formula	symmetry	system	experimental value	functional	remark	result
LiBiO₃ (lithium bismuthate)	R3̄c	at a pressure of 2.5 GPa	-	DFT (r2SCAN)	-	change in volume -1.950 %
InAl₂Sb₃	P3m1	uniaxial strain ε = +0.5% along [11̄00]	-	PBE0	-	calculated smallest direct gap 1.718 eV
Fe₇Ge₄	P6̄m2	biaxially strained by +1% in the (112̄0) plane	-	rev-vdW-DF2	-	density of states within about 0.4 eV of the Fermi level 0.906 states/eV per atom; spin polarisation near the Fermi level -34.98 %; largest spin moment on one atom 2.339 μB
SnBiSbTe₄	-	two-dimensional (2D) nanosheet	-	PW91	-	electron affinity 4.4 eV
LiBaAs	P6̄m2	biaxially strained by -2.4% in the (0001) plane	-	hybrid DFT (HSE06)	-	calculated smallest direct gap 1.206 eV
RbNbO₃ (rubidium niobate)	Pm3̄m	-	-	hybrid DFT (HSE06)	-	calculated smallest direct gap 3.000 eV
Hf₂Au	I4/mmm	-	a = 3.231, c = 11.606 Å (X-ray powder diffraction)	DFT (PBEsol)	-	lattice constant a 3.209 Å; lattice constant c 11.55 Å; density 15.46 g/cm³; mean distance to the nearest neighbour 2.942 Å; shortest distance from Au to its first shell of neighbours 2.942 Å; longest distance from Au to its first shell of neighbours 3.209 Å
Sn₂GeSiO₈	Imm2	biaxially strained by -1.2% in the (001) plane	-	DFT (PBE)	-	longest distance from Si to its first shell of neighbours 1.950 Å; strain normal to the (001) plane 0.713 %
Ge₂Sb₂Te₅ (GST)	Cm	uniaxial strain ε = -1.2% along [001]	-	PET-OMat-S (machine-learned potential)	-	energy relative to the unstrained cell 0.803 meV/atom; uniaxial stress, positive in tension -0.665 GPa
diamond (carbon)	-	-	shear modulus = 520 GPa (diamond), Young's modulus = 1141 GPa (diamond, natural diamond), C11 = 1076.4 GPa (cubic, 298 K), C12 = 125.2 GPa (diamond), C44 = 576 GPa (diamond, 300 K)	DFT (PBE)	-	shear modulus (Hill average) 519.3 GPa; Young's modulus (Hill average) 1115 GPa; elastic constant C11 1053 GPa; elastic constant C12 126.4 GPa; elastic constant C44 560.3 GPa
TiO₂ (titanium dioxide)	P6₂22	biaxially strained by -1.5% in the (112̄0) plane	unstrained TiO2 (anatase, I41/amd): band gap = 3.2 eV	hybrid DFT (HSE06)	-	calculated band gap 5.1 eV
Cs2S	P63/mmc	-	Cs2S (Pnma): volume = 39.93 Å³/atom (diffraction)	MACE-MPA-0 (machine-learned potential)	-	volume 40 Å³/atom
MnFePtNi	Pmmm	-	-	DFT (PBEsol)	doubtful: it includes the strain energy of another functional's geometry	formation energy -0.1 eV/atom
Cs₂FeGaS₄	C2	biaxially strained by +1.5% in the (001) plane	-	DFT (LDA)	-	volume 28 Å³/atom
Zn2SSe	P3m1	-2.4% biaxial strain in the (0001) plane	-	GLLB-SC	-	calculated smallest direct gap 2.417 eV
InGaAlP₃	P3m1	under +1.2% shear between [11̄00] and [0001]	-	SevenNet-l3i5 (machine-learned potential)	-	energy relative to the unstrained cell 0.314 meV/atom; shear stress 0.373 GPa
InGaAl₂P₄	P4̄2m	-	-	DFT (PBE)	-	static dielectric constant 12
Cu₂Ta₂P₃Cl₃	Amm2	-	-	DFT (PBE)	-	density 6.290 g/cm³; mean distance to the nearest neighbour 2.406 Å; lattice constant a 8.653 Å; lattice constant b 3.236 Å; lattice constant c 12.97 Å; mean distance from the Cu site to its 4 nearest neighbours 2.351 Å
GeSiCSn	P3m1	-	-	rev-vdW-DF2	-	volume 19 Å³/atom
PtNi₅	Cmmm	uniaxial strain ε = +2% along [001]	-	DFT (PBE)	-	lattice constant a 3.595 Å; lattice constant b 10.70 Å; lattice constant c 3.690 Å; density 11.43 g/cm³; mean distance to the nearest neighbour 2.500 Å; shortest distance from Ni to its first shell of neighbours 2.461 Å
Sr2MnVO6	P4/mmm	-	-	revPBE	-	net magnetic moment 0.3 μB/atom
TiTa₆	R3̄	biaxially strained by +0.75% in the (0001) plane	-	DFT (PBEsol)	-	lattice constant a 12.35 Å; lattice constant c 2.797 Å; density 15.28 g/cm³; mean distance to the nearest neighbour 2.797 Å; shortest distance from Ta to its first shell of neighbours 2.797 Å; longest distance from Ta to its first shell of neighbours 2.868 Å
Hf₂ZrMoN₄	Pmm2	-	-	DFT (PBE)	-	volume 11 Å³/atom
CdMg₄S₅	R3m	-	-	mBJ	-	hole mass (harmonic mean over directions) 0.816 m_e